The (111) surface of cubic potassium hexabromoplatinate (slab thickness = 6.1 Å) was studied in GGA-PBE, where its ionization energy equals 6.29 eV.

Within GGA-PBE, ditantalum nitride (Ta2N) (space group P-3m1) is found to have a calculated band gap of 0.00 eV. When Ta2N (hexagonal, P63/mmc) is measured, the band gap is 0 eV (metallic, no gap).

Within WC, the (311) surface of fluorite-type lanthanum dihydride (slab thickness = 10.1 Å) is found to have a density of states within about 0.2 eV of the Fermi level of 0.349 states/eV per atom.

A neutral vacant nitrogen site (next to 3 Ta and 3 W) in TaWMoN3 (space group P3m1) (relative to the pure elements, supercell of 24 atoms) was studied in GGA-PBE (remark: doubtful: it includes the strain energy of another functional's geometry), where its formation energy equals 2.10 eV.

In4GaSb3As2 (space group Cm) was studied in GGA-PBEsol, where its formation energy equals -0.12 eV per atom.

Within GGA-PBEsol, the (110) surface of Ta2ReRu (space group Fm-3m) (slab thickness = 4.5 Å) (remark: doubtful: it includes the strain energy of another functional's geometry) is found to have a surface energy of 2.74 J/m².

Within GGA-PBEsol, the (010) surface of TaWSi4 (space group Cmmm) (15.9 Å film) is found to have a mean distance to the nearest neighbour of 2.575 Å, a distance between the film's outermost nuclei of 14.32 Å and a shortest distance between two atoms of 2.525 Å.

A silicon substitutional on titanium in Hf3TiO8 (space group P-43m) (sublattice concentration 1/4) was studied in GGA-PBE, where its lattice constant a equals 5.064 Å, its mean distance from the doped site to its 4 nearest neighbours equals 1.685 Å and its change in volume per atom equals -0.609 %.

Within DFT-LDA, InGa3Al2N6 (space group P3m1) is found to have a calculated widest gap near the Fermi level of 0.921 eV and a calculated gap between filled and empty levels of 0.921 eV.

Within DFT-LDA, neutral antisite tin on the selenium sublattice in TiSnS3Se (space group P3m1) (24 atoms per supercell) (remark: doubtful) is found to have a net spin moment of the cell of 0.280 μB and a largest spin moment on one atom of 0.077 μB.

Within PBE+D3(BJ), a freestanding sheet of 3R-molybdenum disulphide (space group R3m) (4 ML) (remark: doubtful) is found to have an electron affinity of 4.17 eV. Experiment gives MoS2 (P63/mmc) an electron affinity of 4 eV.

The (11-20) surface of LiScS2 (space group R-3m) (slab thickness = 5.5 Å) was studied in optB88-vdW, where its electron affinity equals 3.93 eV.

Within GFN1-xTB (tight binding), Al4P2AsSb (space group Pmm2) is found to have a bulk modulus of 69 GPa.

Within GGA-PBE, neutral fluorine in an interstitial position in tetragonal germania (24 atoms per supercell) is found to have a net spin moment of the cell of 1 μB and a largest spin moment on one atom of 0.553 μB.

A (11-20) film of LiInS2 (about 8 Å thick (on the ordered crystal's own axes), with Te for the outermost S) was studied in GGA-PBEsol, where its electron affinity equals 3.94 eV.

Within GGA-PBEsol, the (0001) surface of hexagonal niobium disilicide (slab thickness = 13.1 Å) is found to have a density of states within about 0.2 eV of the Fermi level of 0.647 states/eV per atom.

NaCl-type cerium phosphide was studied in GGA-PBEsol, where its largest spin moment on one atom equals 0.331 μB. When it is measured, the ordered moment is 0.81 μB (for Ce).

Se substituting for S in pyrite-type NiS2 (space group Pa-3) (1 in 16) was studied in r²SCAN (remark: doubtful: it includes the strain energy of another functional's geometry), where its substitution energy equals 0.27 eV.

The (110) surface of PdNi3 (space group Pmmm) (slab thickness = 8.3 Å) was studied in GGA-PBEsol, where its work function equals 5.19 eV.

Within GGA-PBE, the (110) surface of fcc lanthanum trihydride (slab thickness = 5.9 Å) is found to have a distance between the film's outermost nuclei of 4.193 Å and a shortest distance between two atoms of 2.172 Å.

A (110) film of NaLiGaH2 (about 8 Å thick (on the ordered crystal's own axes), with Ag for the outermost Na) was studied in GGA-PBE, where its height between the outermost atoms equals 7.021 Å and its distance from a replaced site to the nearest atom of the rest of the film equals 1.926 Å.

A neutral Pb vacancy in alpha-PbO (space group P4/nmm) (32-atom cell, O-rich) was studied in DFT-LDA, where its formation energy equals 1.47 eV.

Within GGA-PBEsol, a neutral F interstitial in C (space group Fd-3m) (54-atom cell) is found to have a largest shift of a host atom of 0.513 Å.

Within HSE, WMoSe2Te2 (space group P3m1) (remark: doubtful: the step to a band edge, which was taken from another method's bands, may not hold here) is found to have a calculated widest gap near the Fermi level of 1.160 eV and a calculated gap between filled and empty levels of 1.160 eV.